Calculated properties

A neutral Nb vacancy (V(Nb)) (4-fold site) in Nb4SiC2 (Cmcm, #63) (supercell size: 42 atoms, reference: pure elements) was studied in HSE06 (remark: doubtful: it includes the strain energy of another functional's geometry), where its ΔE_f equals 4.69 eV.

Within PBEsol, a Cu atom occupying a Pd lattice site (Cu(Pd)) (next to 4 Fe and 8 Ni) in MnFePd2Ni4 (P4/mmm, #123) (25% Cu-doped, under +0.5% (001) epitaxial strain) is found to have a DOS within ~0.4 eV of E_F of 0.800 states/eV per atom, a total spin moment m_s of the cell of 18.51 μ_B and a largest on-site spin moment of 3.488 μ_B.

Within MACE-MPA-0+D3(BJ) (machine-learned potential), GaAsO4 (C222_1, #20) is found to have a ΔH_f of -1.66 eV per atom. In the lab, GaAsO4 (P3121) shows a formation enthalpy of -240.6 kcal/mol (298 K).

Within MS-B86bl, a neutral Ag vacancy (V(Ag)) (site 3 of 3) in Mg6Ag5Sn (C2/m, #12) (supercell size: 24 atoms, reference: pure elements) (remark: doubtful: it includes the strain energy of another functional's geometry) is found to have a ΔE_f of 0.76 eV.

TiNiP(0 0 1) surface (Pnma, #62) (6.9 Å thick film) was studied in r2SCAN, where its near-E_F spin polarization equals 2.48 % and its largest on-site spin moment equals 0.935 μ_B.

A neutral Sc vacancy (V(Sc)) (10-fold site) in Sc4CSb2 (I4/mmm, #139) (supercell size: 35 atoms) was studied in PBEsol, where its DOS within ~0.4 eV of E_F equals 0.650 states/eV per atom.

TaRhP(0 1 0) surface (Pnma, #62) (7.5 Å thick film) was studied in r2SCAN, where its mean NN distance equals 2.387 Å, its extent of the slab's atomic coordinates along the surface normal equals 5.784 Å and its shortest nearest-neighbor distance equals 2.286 Å.

Within optB88-vdW, BaRh2In (P6_3/mmc, #194) is found to have a DOS within ~0.2 eV of E_F of 0.745 states/eV per atom.

Within r2SCAN, Ba4Pd4Li3AgZn4 (R3m) is found to have a ρ_calc of 5.764 g/cm^3, a mean NN distance of 2.740 Å, a cell length a of 9.009 Å, a lattice parameter c of 16.79 Å, an average nearest-neighbor distance around Ag (CN = 6) of 2.758 Å and an average nearest-neighbor distance around Li (CN = 6) of 2.675 Å.

Within HSE06, the (001) surface of Cs2Po5 (C2/m) (15.9 Å film) (remark: doubtful: it includes the strain energy of another functional's geometry) is found to have a surface energy per unit area of 0.14 J/m2.

BaPtBi3 (Pmn2_1, #31) was studied in PBEsol, where its compression modulus equals 57 GPa.

Pt3AgCu2Al2 (Pmmm) was studied in r2SCAN, where its cell length a equals 3.916 Å, its cell parameter along the b axis equals 4.007 Å and its lattice parameter c equals 7.163 Å.

A neutral As antisite on the Ga site (As(Ga)) (site 4 of 5) in Ga5AlP2As4 (Pmm2, #25) (supercell size: 24 atoms, reference: pure elements) was studied in r2SCAN, where its ΔE_f equals 2.57 eV.

Within HSE06, the (010) surface of GaO (Immm) (6.0 Å film) is found to have a valence band maximum below the vacuum level of 5.82 eV.

A neutral B vacancy in W3B (Cmcm) (24-atom cell) was studied in PBEsol, where its DOS within ~0.4 eV of E_F equals 0.584 states/eV per atom.

A neutral Ca vacancy (V(Ca)) in ordered Ba0.5Ca0.5PtGa (P-3m1, #164) (supercell size: 24 atoms, reference: pure elements) was studied in HSE06 (remark: doubtful: it includes the strain energy of another functional's geometry), where its ΔE_f equals 2.71 eV.

A neutral H vacancy (V(H)) in TbC3O6H3 (R3m, #160) (supercell size: 26 atoms, reference: pure elements) was studied in r2SCAN (remark: doubtful: it includes the strain energy of another functional's geometry), where its ΔE_f equals 1.55 eV.

Within r2SCAN, CsS (P-62m) is found to have a ΔH_f of -1.13 eV per atom.

Within HISS+SOC, Ba2CdTeO6(1 1 0) surface (Fm-3m, #225) (8.8 Å thick film) is found to have an electron affinity χ of 4.00 eV.

Within SG4, Cu2HgGeS2Te2(1 1 0) surface (Fmm2, #42) (14.5 Å thick film) (remark: doubtful: the cells may differ in a second way, such as a distortion that only some of them made, so their differences needn't come from the stated change) is found to have an electron affinity χ of 4.80 eV.

Within vdW-DF, PbSiO3 (Pm-3m, #221) is found to have a volume per atom of 11.0 Å³/atom. Experimentally, PbSiO3 (P2/c) has a volume of 14.93 Å³/atom (diffraction).

Within PBEsol, the (110) surface of YTaN2O (Pnma) (9.2 Å film) is found to have an electron affinity χ of 3.53 eV.

NaAlH4(1 0 1) surface (I4_1/a, #88) (4.5 Å thick film) was studied in PBEsol, where its electron affinity χ equals 1.81 eV.

Zn2CrAl3O8 (R-3m, #166) was studied in PBEsol+DMFT, where its maximum long-time d-shell magnetic moment in the paramagnetic phase equals 2.944 μ_B and its instantaneous d-shell moment (maximum over sites) equals 3.078 μ_B.